DFT results

1. α-TiCl3, freestanding sheet, 2 layers: HSEsol magnetization M 0.25 Bohr magnetons per atom
2. cubic VNiSi(110) surface (F-43m, no. 216), 9.6 Å film: DFT (PBEsol) magnetization M 0.00 Bohr magnetons per atom
3. rhombohedral CoAl3(11-20) surface (R-3m, no. 166), 8.4 Å film: DFT-LDA magnetization M 0.13 Bohr magnetons per atom
4. orthorhombic HFeSe2(010) surface (Pnnm, no. 58), 5.9 Å film: vdW-DF-C09 magnetization M 0.60 Bohr magnetons per atom
5. tetragonal CaCo2P2 (I4/mmm, no. 139): DFT-LDA magnetization M 0.22 Bohr magnetons per atom
6. FeCoNiAl (P4mm), (110) surface, 8.1 Å film: DFT (PBE) magnetization M 1.07 Bohr magnetons per atom
7. TiVTe4 (P2/m), sheet, 1 layer: DFT-LDA magnetization M 0.17 Bohr magnetons per atom
8. L10 FeNi (P4/mmm), (110) surface, 3.5 Å film: DFT (PBE) magnetization M 1.82 Bohr magnetons per atom
9. monoclinic Co2AgCu4(100) surface (C2/m, no. 12), 5.3 Å film: DFT (PBE) magnetization M 0.53 Bohr magnetons per atom
10. FeCoNi, (100)-oriented film, about 12 Å thick ({0001} on the underlying hexagonal axes), with Pt for the outermost Co: DFT (PBEsol) magnetization M 1.24 Bohr magnetons per atom
11. rhombohedral LaFeO3 (R-3c): r2SCAN meta-GGA magnetization M 0.98 Bohr magnetons per atom [experimental value: LaFeO3 (orthorhombic perovskite, Pnma): saturation moment per atom 0.0088 μB (single crystal, in a saturating field, weak ferromagnetic moment of canted antiferromagnet)]
12. orthorhombic Fe2Ni(110) surface (Cmme, no. 67), 3.5 Å film: r2SCAN meta-GGA magnetization M 2.22 Bohr magnetons per atom
13. tetragonal Na4IrO4 (I4/m, no. 87): r2SCAN meta-GGA magnetization M 0.11 Bohr magnetons per atom
14. orthorhombic Co2NiPt2CuAl6 (Pmm2, no. 25): r2SCAN meta-GGA magnetization M 0.15 Bohr magnetons per atom
15. tetragonal MnFeNi2 (I-4m2, no. 119): DFT-LDA magnetization M 1.88 Bohr magnetons per atom
16. LiNbO3-type GaFeO3 (R3c): DFT (PBE) (remark: not the ground state) magnetization M 1.00 Bohr magnetons per atom [experimental value: GaFeO3 (orthorhombic Pc2_1n, Pna21): saturation moment per atom 0.09 μB (ceramic, 5 K, vibrating sample magnetometry)]
17. cubic LiGd3Ag4 (Im-3m, no. 229): WC magnetization M 2.76 Bohr magnetons per atom
18. L21 VMn2Al(110) surface, 8.1 Å film: r2SCAN meta-GGA (remark: doubtful) magnetization M 0.95 Bohr magnetons per atom
19. monoclinic MnFe6(100) surface (C2/m, no. 12), 8.7 Å film: r2SCAN meta-GGA magnetization M 2.43 Bohr magnetons per atom
20. NiSi2, (111)-oriented film, about 9 Å thick, with Mo for the outermost Si: DFT (PBEsol) magnetization M 0.46 Bohr magnetons per atom
21. ScN, (110)-oriented film, about 10 Å thick, with Ti for the outermost Sc: revPBE magnetization M 0.09 Bohr magnetons per atom
22. tetragonal PtRhCo4Ni2Al8 (I4/mmm, no. 139): LDA (VWN) magnetization M 0.09 Bohr magnetons per atom
23. orthorhombic Mo2Fe(001) surface (Fmmm, no. 69), 12.9 Å film: DFT (PBE) magnetization M 0.75 Bohr magnetons per atom
24. fcc Fe(001) surface, 3.5 Å film: DFT (PBEsol) (remark: not the ground state) magnetization M 2.80 Bohr magnetons per atom
25. orthorhombic FeNiB(010) surface (Ima2, no. 46), 10.0 Å film: DFT (PBEsol) magnetization M 0.77 Bohr magnetons per atom
26. tetragonal Ba2SnRuO6 (P4/mmm, no. 123): DFT (PBE) magnetization M 0.22 Bohr magnetons per atom
27. YMnAl, (100)-oriented film, about 10 Å thick (on the ordered crystal's own axes), with Pb for the outermost Al: DFT (PBEsol) magnetization M 0.80 Bohr magnetons per atom
28. monoclinic CdMnCl4 (P2/m, no. 10): rev-vdW-DF2 magnetization M 0.83 Bohr magnetons per atom
29. trigonal VSeTe (P-3m1, no. 164), freestanding sheet, 2 layers: DFT-LDA magnetization M 0.20 Bohr magnetons per atom
30. CrTe, (10-10)-oriented film, about 10 Å thick, with S for the outermost Te: LDA (VWN) magnetization M 1.82 Bohr magnetons per atom
31. rhombohedral Ru2RhCo2(11-20) surface (R3m, no. 160), 5.2 Å film: r2SCAN meta-GGA magnetization M 1.03 Bohr magnetons per atom
32. CoPt (Pmma), (001) surface, 9.1 Å film: DFT (PBEsol) magnetization M 1.21 Bohr magnetons per atom